According to LDA, CoPd2Zn (space group P4mm) (+1.5% biaxial strain in the (001) plane, other dimensions held) has a mean density of states in a window of roughly ±0.2 eV centred on E_F of 0.858 states/eV per atom, a Fermi velocity averaged over the Fermi surface of 2.913 10⁵ m/s, a spin polarization near E_F of -56.71 %, a largest local spin magnetic moment μ_spin of 1.544 μ_B, a magnetocrystalline anisotropy energy (MAE, easy axis positive) of 0.111 meV/atom and a uniaxial magnetocrystalline anisotropy constant K_u (positive for easy axis) of 1.354 MJ/m³. According to r²SCAN, Mg2OsGa3 (space group R-3m) has a formation energy per atom of -0.21 eV atom⁻¹. At the LDA level, rhombohedral BaNiO8S2 (space group R-3) shows a largest local spin magnetic moment μ_spin of 1.613 μ_B. At the MACE-MPA-0 (machine-learned potential) level, Ti4SnSiC2 (space group P-6m2) (+1% uniaxial strain along [11-20]) shows an atomic volume of 14.0 Å3/atom. According to r²SCAN, monoclinic Pb3Se4 (space group C2/m) has a mass per unit volume of 7.303 g cm⁻³, a mean nearest-neighbor separation of 2.907 Å, an a-axis lattice constant of 15.53 Å, a b-axis length of 4.191 Å, a length of lattice vector c of 7.243 Å and a conventional-cell β of 115.2 deg. According to HSE06, monoclinic La2Ni2O5 (space group C2/c) has a magnetization M of 0.22 μB/atom. According to HSE06, wurtzite magnesium telluride (sheared by +5.4% between the [1-100] and [11-20] axes) has a computed energy gap of 3.18 eV. As measured, unstrained MgTe (β, wurtzite, P63mc) has a band gap of 3.49 eV (direct). At the r²SCAN level, orthorhombic Br3In2Na (space group Immm) shows an average electron effective mass of 0.44 m_e. According to MACE-MPA-0 (machine-learned potential), tetragonal Hf4N4W (space group I4/m) has an atomic volume of 12.4 Å3/atom. According to DD-r2SCANH, tetragonal Cl5MoORb2 (space group I4mm) (-1% (110) biaxial strain) has a magnetization M of 0.11 μB/atom. At the r²SCAN level, tetragonal copper aluminium disulphide (space group P42/m) shows an atomic volume of 23.5 Å3/atom. Experiment gives CuAlS2 (I-42d) a volume of 18.38 Å³/atom (diffraction). At the DD-r2SCANH level, orthorhombic C3H3BrO2 (space group Cmc21) (under 3 GPa pressure) shows a strong optical absorption onset E_onset at 10 μm⁻¹ of 5.259 eV, a R at 589 nm of 8.863 %, an optical constant n at 589 nm of 1.848, an absorption index k at 589 nm of 0.000, an optical constant n at 193 nm of 1.331 and an absorption index k at 193 nm of 0.605.